HSE gives triclinic BiO4Ta a calculated band gap Eg of 4.17 eV. Measurements on it find a band gap of 2.77 eV (powder, UV-visible diffuse reflectance).

HSE predicts that BaO3Zn2 in Immm has a calculated band gap Eg of 3.13 eV.

HSE gives BiCa3N in P63/mmc a calculated band gap Eg of 1.25 eV.

r²SCAN predicts that GdKS4 in P4/nbm has a calculated band gap Eg of 1.44 eV.

an optimally tuned hybrid with spin-orbit coupling predicts that BaO2Zn in P3121 has a calculated band gap Eg of 4.65 eV.

r2SCAN+rVV10 gives GeHfTe3 in Pnma a calculated band gap Eg of 0.29 eV.

r2SCANh gives HfO4Sn in P2/c a calculated band gap Eg of 5.12 eV.

HSE predicts that ordered Mg0.75Cd0.25O in Pm-3m has a calculated band gap Eg of 2.73 eV.

HSE06+D3 predicts that chalcopyrite In0.5Ga0.5P in I-42d has a calculated band gap Eg of 2.22 eV. In experiments on In0.5Ga0.5P (phase not stated), the band gap is 1.8 eV.

HSE gives BaCl5Gd in C2/c a calculated band gap Eg of 5.23 eV.

HSE gives Ge2MgO7Sr2 melilite a calculated band gap Eg of 5.50 eV.

DD-RSH-CAM gives CaB2C6 in Fmm2 a calculated band gap Eg of 1.13 eV.

r²SCAN gives HfPTa2 in I-4 a calculated band gap Eg of 0.00 eV.

r²SCAN gives CCoTb in P42/mmc (remark: 4f levels left out) a calculated band gap Eg of 0.00 eV.

HSE gives SrSiN2 in P21/c a calculated band gap Eg of 4.07 eV. As measured, SrSiN2 (P21/c) has an optical gap of 4.2 eV (roughly, at an unstated temperature).

DD-r2SCANH predicts that CN2Na2 in C2/m has a calculated band gap Eg of 6.45 eV.

an optimally tuned hybrid with spin-orbit coupling gives sulvanite Cu3NbTe4 in P-43m a calculated band gap Eg of 1.58 eV.

HSE06+D3 predicts that CuPt2S4 in P2/m has a calculated band gap Eg of 1.00 eV.

HSE predicts that Sc2SeSi in Cmcm has a calculated band gap Eg of 0.00 eV.

r²SCAN gives IrLi4O4 in I4/m a calculated band gap Eg of 1.26 eV.

r2SCAN+rVV10 gives CaH6Mg2 in P4/mmm a calculated band gap Eg of 2.79 eV.

HSE predicts that ordered ZnSe0.25S0.75 in Pmm2 has a calculated band gap Eg of 3.01 eV.

HSE gives C6O2N4F6 in P21/c a calculated band gap Eg of 5.49 eV.

G0W0 with spin-orbit coupling gives SSeSi in P21/c a calculated band gap Eg of 4.45 eV.

DD-r2SCANH with spin-orbit coupling predicts that O12Y4Zr3 in P-1 has a calculated band gap Eg of 6.83 eV.

DD-r2SCANH with spin-orbit coupling gives Ca2Sb2O7 in Imma a calculated band gap Eg of 5.17 eV. As measured, it has a band gap of 4.02 eV.

HSE predicts that LuO9Ta3 in P21/m has a calculated band gap Eg of 5.02 eV.

r²SCAN gives CrFKO3 in P1 a calculated band gap Eg of 3.03 eV.

HSE predicts that K2DyCl5 in Pnma (remark: 4f levels left out) has a calculated band gap Eg of 6.42 eV.

HSE predicts that ordered CdSe0.75S0.25 in Pmn21 has a calculated band gap Eg of 1.68 eV.

HSE predicts that CPdZr3 in Cmcm has a calculated band gap Eg of 0.00 eV.

DD-RSH-CAM with spin-orbit coupling gives Ca3Ga3O14Si2Ta in P321 a calculated band gap Eg of 7.76 eV.